{"compound": "Li₄PaS₅", "space_group": "I4/m, #87", "method": "r2SCAN meta-GGA", "magnetic moment on the protactinium atom [μ_B]": -0.04}
{"compound": "TlCd₃O₄", "space_group": "Pmn2₁, #31", "method": "r2SCAN meta-GGA", "partial DOS of Tl 6s states at EF per eV and Tl atom": 0.62, "partial DOS of Tl 6p states at EF per eV and Tl atom": 0.043, "partial DOS of Cd 4d states at EF per eV and Cd atom": 0.004, "partial DOS of O 2p states at EF per eV and O atom": 0.21}
{"compound": "BaCl₂·2H₂O", "space_group": "P2₁/c, #14", "method": "HSE06 hybrid DFT", "calculated direct band gap [eV]": 6.84, "calculated energy gap including spin-orbit interaction [eV]": 6.82}
{"compound": "Y₂RhCu", "space_group": "P2₁/m, #11", "method": "r2SCAN meta-GGA", "electric field gradient Vzz at Rh [×10²¹ V/m²]": 4.46, "EFG asymmetry parameter η at the Rh site": 0.38, "electric field gradient Vzz at Cu [×10²¹ V/m²]": 3.73, "EFG asymmetry parameter η at the Cu site": 0.92, "abs(CQ) for Cu [MHz]": 19.8, "highest ν_NQR(Cu) [MHz]": 11.2}
{"compound": "UGeO₄", "space_group": "I4₁/amd, #141", "method": "r²SCAN+U shifted to the HSE06 gap", "direct absorption onset at α = 1 μm⁻¹ [eV]": 3.32, "calculated absorption onset energy minus bandgap [eV]": 0.25, "direct absorption onset at α = 10 μm⁻¹ [eV]": 5.58, "direct contribution to the absorption coefficient at 589 nm [per μm]": 0.00, "ideal PCE at 0.5 μm absorber thickness (direct transitions only) [%]": 2.0}
{"compound": "C3H6N8O3", "space_group": "P21/c", "method": "r²SCAN+rVV10", "energy spacing of the two uppermost valence bands [eV]": 0.00}
{"compound": "MgNi₂O₄", "space_group": "Cm, #8", "method": "r²SCAN+U", "calculated insulating-spin bandgap [eV]": 2.12}
{"compound": "TiGeO₄", "space_group": "Cmmm, #65", "method": "r2SCAN meta-GGA", "electron occupation of the 2p subshell per oxygen atom": 4.9, "DOS-weighted average of E − E_VBM over occupied O 2p states [eV]": -3.08}
{"compound": "ordered W₀.₂₅Mo₀.₇₅TeSe", "space_group": "P3m1, #156", "method": "r²SCAN+rVV10 shifted to the HSE06 gap", "index of refraction at 589 nm for light polarized perpendicular to the c-axis": 4.98, "index of refraction for c-polarized light (589 nm)": 3.92}
{"compound": "MnNb₄S₈", "space_group": "P6₃/mmc, #194", "method": "r2SCAN meta-GGA", "magnetisation μ0M [T]": 0.18, "spin polarization at EF [%]": 31, "lab value": "saturation moment per atom 0.3231 μB (2H-NbS2 intercalate with 2a x 2a Mn superstructure, single crystal, 2 K, SQUID-VSM magnetometry)"}
{"compound": "Rb2Ag2ZrS4", "space_group": "C222", "method": "r²SCAN+rVV10", "electron effective mass [m_0]": 0.43}
{"compound": "LiAl(SO₄)₂", "space_group": "C2/m, #12", "method": "r2SCAN meta-GGA", "electron occupation of the 3p subshell per aluminum atom": 0.8, "DOS-weighted average of E − E_VBM over occupied Al 3p states [eV]": -7.12, "electron occupation of the 3p subshell per sulfur atom": 1.2, "DOS-weighted average of E − E_VBM over occupied S 3p states [eV]": -6.66, "electron occupation of the 2p subshell per oxygen atom": 4.9, "DOS-weighted average of E − E_VBM over occupied O 2p states [eV]": -3.31}